At the GW (G₀W₀@PBE) level, B1 CsCl shows a computed bandgap of 7.59 eV. In experiments on CsCl (CsCl type, Pm-3m), the band gap is 8.3 eV (mostly low-temperature values).
At the mBJ level, O3-NaScO2 [R-3m] (+2.4% uniaxial strain along [0001]) shows a computed bandgap of 5.42 eV.
According to rev-vdW-DF2, Zr2Pb2N3Cl3 [Pmm2] has a computed bandgap of 0.00 eV.
At the GGA-PBEsol level, GeSi5C6 [P3m1] (on the lattice of SnSi5C6) shows a computed bandgap of 1.61 eV.
At the LDA level, Ti5ZrN6 [C2/m] (+2.4% uniaxial strain along [100]) shows a computed bandgap of 0.00 eV.
According to GGA-PBE, Pb2ZnSiO5 [P3m1] has a computed bandgap of 0.00 eV.
According to GGA-PBEsol, Ge2SbGaS5 [P3m1] has a computed bandgap of 0.26 eV.
According to HSE06@PBE, rock-salt BaSe (at 1 GPa) has a computed bandgap of 2.77 eV. Measurements on BaSe (Fm-3m) at ambient pressure find a band gap of 3.7 eV.
At the GGA-PBEsol level, AlAuLa [P6_3/mmc] shows a computed bandgap of 0.00 eV.
At the GGA-PBE level, V2TaCN2 [Amm2] shows a computed bandgap of 0.00 eV.
At the GGA-PBEsol level, 4H-SiC (+1% uniaxial strain along [0001]) shows a computed bandgap of 2.05 eV. As measured, unstrained SiC (4H, P63mc) has a band gap of 3.2 eV (indirect).
According to LDA, SnGeSb4Se8 [R-3m] has a computed bandgap of 0.00 eV.
At the HSE06@PBE level, PbCsBr3 [Pm-3m] (on the lattice of CsPbI3) shows a computed bandgap of 2.75 eV.
According to PBE+D3, willemite-II Si3N4 [I-43d] has a computed bandgap of 4.13 eV. As measured, Si3N4 (Fd-3m) has a band gap of 5.05 eV.
According to GGA-PBE, TiP-type ZrAs (started as P63/mmc) has a computed bandgap of 0.00 eV. When it is measured, the band gap is 0 eV (metallic, no gap).
At the HSE level, In2Sc3N5 [R-3m] (+1.5% biaxial strain in the (0001) plane) shows a computed bandgap of 2.40 eV.
At the PBE+D3(BJ) level, BiSbSe3 [Cm] shows a computed bandgap of 0.22 eV.
According to PBE0@PBE, GaInP2 [P3m1] (+1.6% uniaxial strain along [0001], other dimensions held) has a computed bandgap of 2.26 eV. In experiments on unstrained GaInP2 (alloy, F-43m), the band gap is 1.9 eV (295 K).
According to LAK, Ag2CuSn [P21/m] (+4.5% biaxial strain in the (100) plane) has a computed bandgap of 0.00 eV.
At the GGA-PBEsol level, Hf2ZrTiO8 [Cmmm] shows a computed bandgap of 2.58 eV.
According to PBE+SOC, SnO2 [Fd-3m] has a computed bandgap of 1.35 eV. Experimentally, SnO2 (phase not stated) has a band gap of 3.6 eV (bulk, approximate).
At the HSEsol level, BiHfBaNaO6 [I-4m2] shows a computed bandgap of 2.96 eV.
At the GGA-PBEsol level, Zr2BiKO6 [P4/mmm] shows a computed bandgap of 2.04 eV.
At the GGA-PBEsol level, Al2WTi [Pmmm] (+2.25% shear strain between [001] and [010]) shows a computed bandgap of 0.00 eV.
At the GW (G₀W₀@PBE) level, TiSiO4 [F-43m] (at 4 GPa) shows a computed bandgap of 7.22 eV.
At the PBE0@PBE level, SnZrPb2O6 [P4/mmm] shows a computed bandgap of 4.26 eV.
At the GGA-PBE level, columbite TiO2 (-1% uniaxial strain along [010]) shows a computed bandgap of 2.55 eV. Measurements on TiO2 (Pbcn) find a band gap of 3.18 eV (powder, nanostructure, valence-loss EELS and UV-VIS diffuse reflectance).
At the PBE+D3(BJ) level, a two-dimensional structure of SnAsSe (on the lattice of GeAsSe) shows a computed bandgap of 1.34 eV.
According to HSE06@PBE, TaAlO4 [C2/m] (-3% biaxial strain in the (001) plane) has a computed bandgap of 6.05 eV.
At the GW (G₀W₀@PBE) level, InHF2 [P4/mmm] shows a computed bandgap of 3.47 eV.
According to GGA-PBEsol, Nb3Ru2N5 [R-3m] (at 12 GPa) has a computed bandgap of 0.00 eV.
According to optB88-vdW, Mo2W3Si10 [Fmmm] has a computed bandgap of 0.00 eV.